With HSE06 hybrid DFT, we obtain for tetragonal HfZr<sub>3</sub>Ni<sub>2</sub> [P4mm, #99] an average volume per atom of 18.3 Å³ per atom.

Calculations on rhombohedral Li<sub>2</sub>TlPBr<sub>6</sub> [R-3, #148] with r2SCAN meta-GGA yield an average volume per atom of 30.1 Å³ per atom.

Calculations on monoclinic Mg<sub>2</sub>Hg<sub>4</sub>Se<sub>5</sub>S [Cm, #8] with SevenNet-l3i5 (machine-learned potential) yield an average volume per atom of 28.9 Å³ per atom.

With GGA-PBEsol, we obtain for Rb2KTeH [P4/mmm] an average volume per atom of 32.5 Å³ per atom.

Calculations on ordered CsNbTe0.5S0.5Se2 [No. 1] with r2SCAN meta-GGA yield an average volume per atom of 35.0 Å³ per atom.

With GGA-PBEsol, we obtain for orthorhombic CdMg<sub>3</sub>S<sub>3</sub>Se [Pmm2, #25] an average volume per atom of 23.9 Å³ per atom.

Calculations on ZrMo2N3 [R32] with GGA-PBEsol yield an average volume per atom of 10.4 Å³ per atom.

With HSE06 hybrid DFT, we obtain for tetragonal Pd<sub>2</sub>InSn [P4/mmm, #123] an average volume per atom of 17.9 Å³ per atom.

With DFT-LDA, we obtain for tetragonal MgTe<sub>2</sub> [I4/mcm, #140] an average volume per atom of 25.9 Å³ per atom. In the lab, MgTe2 (Pa-3) shows a volume of 28.89 Å³/atom (diffraction).

With GGA-PBEsol, we obtain for tetragonal ZnGa<sub>2</sub>SnN<sub>4</sub> [I-42m, #121] an average volume per atom of 12.3 Å³ per atom.

Calculations on tetragonal NbNi<sub>6</sub>Sn [P4/mmm, #123] with r2SCAN meta-GGA yield an average volume per atom of 12.3 Å³ per atom.

With r2SCAN meta-GGA, we obtain for tetragonal HfCu<sub>2</sub>Zn [P4/mmm, #123] an average volume per atom of 15.0 Å³ per atom.

Calculations on rhombohedral Rh<sub>2</sub>Cu<sub>3</sub> [R-3m, #166] (biaxially strained by +1% in the (0001) plane) with HSE03 yield an average volume per atom of 12.9 Å³ per atom.

Calculations on tetragonal Ti<sub>4</sub>FeZn [P4/mmm, #123] with r2SCAN meta-GGA yield an average volume per atom of 15.1 Å³ per atom.

Calculations on tetragonal ZrTaAg [P4/nmm, #129] with PET-OMAD-S (machine-learned potential) yield an average volume per atom of 18.7 Å³ per atom.

With r2SCAN meta-GGA, we obtain for RbAuS [Cmcm] an average volume per atom of 30.3 Å³ per atom. When it is measured, the volume is 29.63 Å³/atom (diffraction).

With r2SCAN meta-GGA, we obtain for Ag2CuSiSSe3 [Cm] an average volume per atom of 22.5 Å³ per atom.

With HSE06 hybrid DFT, we obtain for Ti3RhCo2 [P4/mmm] (remark: doubtful) an average volume per atom of 14.0 Å³ per atom.

Calculations on tetragonal Zr<sub>2</sub>TiRh [P4/mmm, #123] with SOGGA yield an average volume per atom of 18.1 Å³ per atom.

Calculations on rhombohedral Mg<sub>2</sub>Zn<sub>3</sub>SSe<sub>4</sub> [R3m, #160] (biaxially strained by +1.6% in the (10-10) plane) with r2SCAN meta-GGA yield an average volume per atom of 23.8 Å³ per atom.

Calculations on monoclinic Cd<sub>2</sub>Si<sub>2</sub>PAs<sub>3</sub> [C2, #5] with r2SCAN meta-GGA yield an average volume per atom of 23.2 Å³ per atom.

Calculations on YTi2InC [P4/mmm] with WC yield an average volume per atom of 17.6 Å³ per atom.

Calculations on rock-salt HgSe [Fm-3m] with HSE06 hybrid DFT yield an average volume per atom of 23.5 Å³ per atom. In experiments on HgSe (F-43m), the volume is 28.15 Å³/atom (diffraction).

With PET-MAD-S 1.6 (machine-learned potential), we obtain for orthorhombic In<sub>4</sub>GaP<sub>4</sub>Bi [Imm2, #44] an average volume per atom of 26.7 Å³ per atom.